DFT results

Compound; Space group; System; Theory; Remark; Result; experiment
Cs2NH5; Cm; -; DFT (PBEsol); -; formation energy -0.30 eV per atom; -
copper(I) dicyanamide; Cmcm; substitutional Sc impurity at the Cu site, 1 out of 6; HSE06+D3(BJ); doubtful: the k-points may have missed a band edge, or a crossing of bands; calculated gap between filled and empty levels 0.020 eV; -
tantalum cobalt nickel silicide TaCoNiSi3; R3m; (11-20)-oriented surface, 7.7-Å-thick slab; DFT-LDA; doubtful: it includes the strain energy of another functional's geometry; surface energy 2.42 J/m²; -
scandium rhodium phosphide Sc2Rh5P2; P4/mmm; neutral P-on-Rh antisite defect (14-fold site), supercell size: 36 atoms, reference: pure elements; DFT (PBEsol); -; formation energy -0.47 eV; -
orthorhombic magnesium germanium nitride; -; substitutional P impurity at the N site (site 2 of 2), 1 out of 16; DFT (PBEsol); -; substitution energy 2.07 eV; -
Ti2AgAuZn4 intermetallic; P4/mmm; -; SOGGA; doubtful: it includes the strain energy of another functional's geometry; energy of mixing from TiAuZn2 and TiAgZn2 in the P4/mmm structure 5.441 meV/atom; -
(11-20)-oriented Nb2CSi surface; P63/mmc; 6.4-Å-thick slab; DFT (PBEsol); -; density of states within about 0.2 eV of the Fermi level 0.522 states/eV per atom; -
magnesium nickel boride Mg4NiB15; P1; dopants far apart; r²SCAN+rVV10; doubtful: the reference from which the result counts may be unsound; interaction energy of the pair (negative for attraction) -1.192 eV; -
barium vanadium nitride Ba2VN3; Cmcm; substitutional C impurity at the N site (6-fold site), 1 out of 18; r²SCAN+rVV10; -; substitution energy 3.30 eV; -
MnFe4Ni; Amm2; (010) surface, 4.2 Å film; DFT (PBEsol); doubtful; "mean distance to the nearest neighbour 2.353 Å; distance between the film's outermost nuclei 3.211 Å; shortest distance between two atoms 2.280 Å"; -
V4Ru4Ni5 intermetallic; I4/m; -; r2SCAN meta-GGA; -; formation energy -0.15 eV per atom; -
Sc3Ir2Ga4; C2/m; (001) surface, 13.9 Å film; HSE06 hybrid DFT; -; density of states within about 0.2 eV of the Fermi level 0.419 states/eV per atom; -
scandium oxide Sc4O; Cmce; (110)-oriented surface, 5.6-Å-thick slab; r2SCAN meta-GGA; -; work function 2.99 eV; -
PdZn5 intermetallic; Amm2; (010)-oriented surface, 5.6-Å-thick slab; HSE06 hybrid DFT; -; work function 4.31 eV; -
Ni2CaSiAs; I4mm; -; PET-OMat-S (machine-learned potential); without LO-TO splitting; highest zone-center phonon frequency 339 cm⁻¹; -
Zn2PbSrO2S2; P3m1; nanosheet, 1L; HSE06 hybrid DFT; -; calculated band gap 1.59 eV; -
scandium aluminum nitride Sc2Al3N5; Imm2; neutral Al vacancy defect (site 1 of 2), supercell size: 50 atoms, reference: pure elements; r2SCAN meta-GGA; -; formation energy 9.09 eV; -
gallium tin iodide Ga2SnI6; R3; -; MS0; -; hole mass (harmonic mean over directions) 1.230 m_e; -
AuCuIn4 intermetallic; P4/mmm; neutral Au-on-Cu antisite defect, 24-atom host supercell; DFT (PBEsol); -; density of states within about 0.4 eV of the Fermi level 0.307 states/eV per atom; -
B20 nickel monosilicide; -; substitutional Cu impurity at the Si site, 1 out of 16; DFT (PBEsol); -; density of states within about 0.4 eV of the Fermi level 0.321 states/eV per atom; -
SrBa2Na3AsSb2; Amm2; -; HSE06 hybrid DFT; -; "density 4.227 g/cm³; mean distance to the nearest neighbour 3.221 Å; lattice constant a 4.912 Å; lattice constant b 14.30 Å; lattice constant c 8.383 Å; mean distance from Ba to its 11 nearest neighbours 3.697 Å"; -
yttrium gold copper silicide Y2AuCuSi2; P-6m2; (11-20)-oriented surface, 4.2-Å-thick slab; HSE12; -; calculated band gap 0.86 eV; -
(010)-oriented Ag2ClBr surface; Fmm2; 11.8-Å-thick slab; MGGAC; -; electron affinity 4.02 eV; -
Ta8NiB6; C2/m; far pair; r²SCAN+SOC; doubtful: it includes the strain energy of another functional's geometry; interaction energy of the pair (negative for attraction) -0.324 eV; -
Y5Ir4In intermetallic; P4/mmm; neutral Y vacancy defect (4-fold site), supercell size: 40 atoms, reference: pure elements; r²SCAN+SOC; doubtful: it includes the strain energy of another functional's geometry; formation energy 3.33 eV; -
wurtzite zinc sulfide; P63mc; neutral Zn vacancy defect, 36-atom supercell, S-rich conditions; r2SCAN meta-GGA; -; formation energy 2.58 eV; -
L12 Fe3Ge; -; -; HSEsol; -; "density of states within about 0.4 eV of the Fermi level 0.269 states/eV per atom; spin polarisation near the Fermi level -3.74 %; largest spin moment on one atom 2.857 μB"; ordered moment 2.2 μB (for Fe, magnetization and Mossbauer spectroscopy)
MoPO4; Cmcm; -; r²SCAN+rVV10; not the ground state; "calculated widest gap near the Fermi level 1.081 eV; calculated gap between filled and empty levels 1.081 eV"; -
francium cadmium phosphide FrCdP; P4/nmm; (100)-oriented surface, 9.0-Å-thick slab; r2SCAN meta-GGA; -; surface energy 0.39 J/m²; -
indium selenide In3Se4; R-3m; -; v2-sregTM; -; density of states within about 0.4 eV of the Fermi level 0.203 states/eV per atom; -
Rb2NaRhBr6; P-3m1; (11-20) surface, 11.0 Å film; HSE12s; -; calculated band gap 3.09 eV; -
titanium vanadium oxide Ti3VO6; R3; -; r2SCAN meta-GGA; -; "density of states within about 0.4 eV of the Fermi level 0.380 states/eV per atom; spin polarisation near the Fermi level -57.41 %; largest spin moment on one atom 2.157 μB; energy of mixing from V2O3 and Ti2O3 in the R-3c structure -43.55 meV/atom"; -